DFT results

crystal & space group & case & experimental value & theory & remark & result \\
\hline
monoclinic In2AlPAs2 & #8 & neutral P on the As site (next to 2 Al and 2 In), cell size N_atoms = 36 & - & LDA & - & computed largest energy gap near the Fermi level 0.266 eV; computed energy separation between the highest filled and lowest empty states 0.266 eV \\
hexagonal TaNb2CN2 & #187 & vanadium substitutional on Nb, 1 of 8 replaced & - & SevenNet-l3i5 (machine-learned potential) & - & substitution energy 0.7 eV \\
Co2ZrSi2 & I4/mmm & (100) surface, 3.7 Å film & - & GGA-PBEsol & - & work function Φ 4.7 eV \\
monoclinic ordered Hf0.5Ti0.5S2 (010) & #7 & 11.9 Å thick film & - & GGA-PBEsol & - & ionization potential 5.8 eV \\
HfTa2C3 & I4/mmm & - & - & GGA-PBEsol & - & single-crystal elastic constant C33 715.3 GPa; single-crystal elastic constant C44 188.3 GPa; Poisson's ratio (Hill) 0.213 \\
Ca2PbO4 & Pbam & (010) surface, 19.8 Å film & - & PBE+D3 & - & E_vac − E_CBM 3.4 eV \\
orthorhombic LiBiI4 (110) & #74 & 12.5 Å thick film & - & GGA-PBEsol & - & E_vac − E_CBM 4.2 eV \\
rhombohedral ordered In0.5Al0.5As0.5Sb0.5 & #160 & Ge substitutional on As, 1 of 7 replaced & - & GGA-PBE & - & DOS within ~0.4 eV of EF 0.132 states/eV per atom \\
orthorhombic ordered Sn0.4Si0.1Ge0.5 & #44 & Sb substitutional on Sn (site 2 of 4), 12.5% Sb doping & - & r²SCAN & - & DOS within ~0.4 eV of EF 0.166 states/eV per atom \\
ordered GeS0.5Se0.5 & - & neutral vacant Ge site (5-fold site) in a sheet, supercell size: 36 atoms, reference: pure elements & - & r²SCAN & doubtful: it includes the strain energy of another functional's geometry & formation energy 0.6 eV \\
monoclinic ordered Sc0.5In0.25Al0.25N (010) & #12 & 7.9 Å thick film & - & PET-OMAD-S (machine-learned potential) & - & surface energy γ 2.3 J/m2 \\
orthorhombic Ru2Pt & #71 & - & - & r²SCAN & - & DOS within ~0.4 eV of EF 0.854 states/eV per atom \\
PbSb2O6-type SrSb2O6 & - & neutral vacant O site, supercell size: 27 atoms, reference: pure elements & - & GGA-PBEsol & - & formation energy 3.7 eV \\
monoclinic Sn2HfGeN4 & #8 & Al substitutional on Ge, 1 of 4 replaced & - & GGA-PBE & - & substitution energy -1.6 eV \\
LaCu2Ge2 & I4/mmm & (100) surface, 8.5 Å film & - & GGA-PBE & - & surface energy γ 1.3 J/m2 \\
CaHBr & P4/nmm & sheet, 3 layers & - & PBE+D3(BJ) & doubtful & vertical height h between the lowest and highest atoms 20.70 Å; mean layer spacing 7.725 Å \\
C & Fd-3m & - & volume 5.67 Å³/atom (283 K, diffraction) & GGA-PBE & - & volume per atom 6 Å3/atom \\
cubic ZnTe (110) & #216 & 17.5 Å thick film & bulk ZnTe (zincblende, F-43m): band gap 2.28 eV (300 K) & PBE+D3 & - & computed energy gap 1.5 eV \\
InAl3N4 & P3m1 & neutral Al vacancy (site 1 of 3), 32-atom cell & - & r2SCAN+D3(BJ) & doubtful: the moment doesn't fit the electron count, so bands are partly filled on this k-mesh & computed largest energy gap near the Fermi level 0.873 eV; computed energy separation between the highest filled and lowest empty states 0.000 eV \\
LaB6 & Pm-3m & Ca substituting for La, 1 in 4 & - & LAK & - & DOS within ~0.4 eV of EF 0.114 states/eV per atom \\
Y2Re4SiGeC2 & Amm2 & - & - & PET-MAD-S 1.6 (machine-learned potential) & - & θD^el 343.7 K \\
orthorhombic TiCrO4 (100) & #65 & 9.6 Å thick film & - & optB88-vdW & - & DOS within ~0.2 eV of EF 0.354 states/eV per atom; spin polarization P close to the Fermi level 100 %; maximum local spin moment 2.107 Bohr magnetons \\
Ruddlesden–Popper Sr3Ti2O7 & I4/mmm & - & band gap 3.2 eV (layered perovskite) & GGA-PBE & - & computed largest energy gap near the Fermi level 1.910 eV; computed energy separation between the highest filled and lowest empty states 1.910 eV \\
trigonal MgCdZnO3 & #156 & neutral Cd on the Zn site, supercell size: 24 atoms, reference: pure elements & - & PBE+D3(BJ) & doubtful: it includes the strain energy of another functional's geometry & formation energy 1.2 eV \\
orthorhombic ZnSn2O5 (001) & #63 & 15.4 Å thick film & - & GGA-PBEsol & - & E_vac − E_CBM 5.7 eV \\
tetragonal BeCdSn2P4 & #82 & - & - & PET-MAD-S 1.6 (machine-learned potential) & - & vt (polycrystal) 2.909 km s⁻¹; θD^el 340.9 K \\
hexagonal SrCuP & #194 & - & a = 4.146, c = 8.376 Å (X-ray diffraction) & r²SCAN & - & cell length a 4.101 Å; lattice parameter c 8.523 Å \\
orthorhombic CrMnAs2 (010) & #26 & 6.1 Å thick film & - & GGA-PBEsol & - & DOS within ~0.2 eV of EF 0.715 states/eV per atom; spin polarization P close to the Fermi level 6.87 % \\
orthorhombic In2GaAs3 (100) & #44 & 4.3 Å thick film & - & GGA-PBEsol & - & E_vac − E_CBM 3.6 eV \\
triclinic ordered Hf0.5Ti0.5Cl4 & #2 & - & - & SevenNet-0+D3(BJ) (machine-learned potential) & - & formation enthalpy -1.9 eV per atom \\
Mn2PdNi & P4/mmm & (110) surface, 6.1 Å film & - & vdW-DF-C09 & doubtful: it includes the strain energy of another functional's geometry & surface energy γ 2.3 J/m2 \\
monoclinic BaPSe3 (010) & #14 & 8.1 Å thick film & - & PBE+D3 & doubtful: it includes the strain energy of another functional's geometry & surface energy γ 0.5 J/m2 \\